r²SCAN gives Ti4TeSe3 (P-6m2) (remark: doubtful: it includes the strain energy of another functional's geometry) a ΔEf of -1.06 eV/atom.
GGA-PBE gives PbCaRu2O6 (I-42m) a mass density of 7.444 g/cm³, an avg. NN distance rNN of 2.102 Å, a unit cell dimension a of 5.506 Å, a unit-cell edge length c of 8.027 Å and an average distance from the Pb site to its 8 nearest neighbors of 2.652 Å.
TASK predicts that 3C-GaP has a computed energy band gap of 2.38 eV. Experiment gives it a band gap of 2.24 eV (sphalerite, 298 K).
GGA-PBE gives BaCuO2 (Cmcm) a mean atomic volume of 17.5 A^3/atom.
MACE-MPA-0 (machine-learned potential) gives SnPbSTe (R3m) (remark: without LO-TO splitting) a highest Γ-point phonon frequency of 250 cm-1.
GGA-PBEsol gives Nd2V2O7 (Fd-3m) (+3% biaxial strain in the (001) plane) a net magnetization of 0.73 μB/atom.
LDA gives beta-NaFeO2-type ZnGeN2 (+3% biaxial strain in the (001) plane) a mean atomic volume of 11.6 A^3/atom. When unstrained ZnGeN2 (Pna21) is measured, the volume is 11.40 Å³/atom (diffraction).
PBE+D3(BJ) predicts that InGa5PAs5 (Cm) (remark: doubtful: the gap is so narrow that the bands may be crossed or inverted) has a computed Eg^dir of 0.093 eV.